Computed values

| formula | space group | case | lab value | theory | remark | result |
|---|---|---|---|---|---|---|
| CuInO2 | R3m | -1.5% uniaxial strain along [11-20] | - | PBEsol | - | density of states within about 0.2 eV of the Fermi level 0.360 states/eV per atom; mean Fermi velocity 1.647 10⁵ m/s |
| Au1 Cu2 | P-3m1 | - | - | LAK | - | theoretical band gap 0.00 eV |
| YPdIn | F-43m | - | - | r2SCAN | - | lowest optical phonon at the zone centre (negative if imaginary) 109.1 cm⁻¹ |
| C1 O6 Si2 | C2 | - | - | PBE | - | hole mass (harmonic mean over directions) 2.738 m_e; shear modulus (Hill average) 65.34 GPa; Young's modulus (Hill average) 154.6 GPa; Poisson's ratio (Hill average) 0.183; longitudinal speed of sound in a polycrystal 7.711 km/s |
| V2TaNbSe8 | C2/m | - | - | r2SCAN | doubtful: it includes the strain energy of another functional's geometry | formation energy -0.68 eV per atom |
| PbSi5C6 | P3m1 | -2.4% biaxial strain in the (0001) plane | - | PBE | - | strain normal to the (0001) plane 0.622 % |
| scandium aluminate | R3c | - | - | PBE | - | hole mass (harmonic mean over directions) 1.108 m_e |
| LiRhPtBi | F-43m | at 6 GPa | - | WC | doubtful: the average over energy may be far from the value at the Fermi level itself, and can even change the other way | density of states within about 0.2 eV of the Fermi level 0.872 states/eV per atom |
| Be1 Br1 I1 | Ima2 | -1.2% biaxial strain in the (001) plane | - | HSE06@PBE | - | theoretical smallest direct gap 5.489 eV |
| F2 I2 Li1 Y1 | R3m | - | - | PBE+rVV10L | - | hole mass (harmonic mean over directions) 0.765 m_e |
| Ti7 V1 | P-6m2 | +2% biaxial strain in the (0001) plane | - | MACE-MPA-0 (machine-learned potential) | - | energy relative to the unstrained cell 9.022 meV/atom; mean in-plane stress, positive in tension 4.244 GPa |
| 1T-titanium diselenide | P-3m1 | - | band gap 0.07 eV (1T, normal state (1x1x1), 300 K, earlier equilibrium experiments) | HSE03 | - | theoretical band gap 0.00 eV |
| Li1 Mn3 O6 Rb1 | C2 | - | - | PBEsol | - | formation energy -1.70 eV per atom |
| Hg4 Se1 Te3 | P3m1 | - | - | PET-OMAD-S (machine-learned potential) | - | bulk modulus 42 GPa |
| ZrTaWSi6 | P2 | -1.5% uniaxial strain along [010] | - | PBE | - | density of states within about 0.2 eV of the Fermi level 0.302 states/eV per atom |
| Al1 In2 O6 Sc1 | P-6m2 | - | - | r2SCAN | - | volume 11.9 Å³ per atom |
| Cu1 O2 Sn1 | P4mm | - | - | LDA | doubtful: it relaxed to a cell whose proportions differ from the given one's by over 8% | volume 13.6 Å³ per atom |
| beta-cesium chloride | - | +0.5% uniaxial strain along [111] | unstrained CsCl (CsCl type, Pm-3m): band gap 8.3 eV (mostly low-temperature values) | TPSS | - | theoretical band gap 5.56 eV |
| O2 Se1 Sr1 Ti1 | Pmm2 | - | - | SevenNet-0 (machine-learned potential) | doubtful: it relaxed to a cell whose proportions differ from the given one's by over 8%; without LO-TO splitting | highest zone-center phonon 794 cm⁻¹ |
| GeBrI | P3m1 | - | - | optB88-vdW | - | elastic constant C33 24.41 GPa; elastic constant C44 7.48 GPa |
| Br4 Cu1 Li1 Rb1 | I-4m2 | - | - | PBEsol | - | formation energy -1.03 eV per atom |
| Al1 B2 N2 P1 | P3m1 | - | - | MACE-MPA-0 (machine-learned potential) | - | shear modulus (Hill average) 92.04 GPa; Young's modulus (Hill average) 238.5 GPa; elastic constant C11 332.9 GPa; elastic constant C12 161.1 GPa; elastic constant C13 102.5 GPa; elastic constant C33 355.4 GPa |
| Al2 As1 In2 P3 | Amm2 | - | - | GFN1-xTB (tight binding) | - | volume 23.7 Å³ per atom |
| thallium(I) hexafluorosilicate | Fm-3m | - | - | r2SCAN | - | formation energy -2.87 eV per atom |
| Ge3 Si11 | Imm2 | - | - | PBE | - | volume 21.1 Å³ per atom |
| Mo2Ru2CP3 | P3m1 | - | - | r2SCAN | - | volume 13.2 Å³ per atom |
| Pb1 S2 Zn1 | P-6m2 | - | - | rVV10 | - | lattice constant a 3.930 Å; lattice constant c 16.92 Å; density 4.940 g/cm³; mean distance to the nearest neighbour 2.497 Å |
| Li4Ni3AlO8 | R-3m | - | - | PBE+U | - | volume 8.6 Å³ per atom |
| In1 La1 N2 | P4/mmm | - | - | PET-OMat-S (machine-learned potential) | - | volume 16.3 Å³ per atom |
| Al1 C1 N4 Ti4 | R3m | - | - | PET-OMat-S (machine-learned potential) | - | volume 9.6 Å³ per atom |
| SrLu2MnF10 | I4/mmm | - | - | PBE+U | - | volume 12.8 Å³ per atom |
| HfSiC2 | P63mc | - | - | PW91 | - | volume 13.4 Å³ per atom |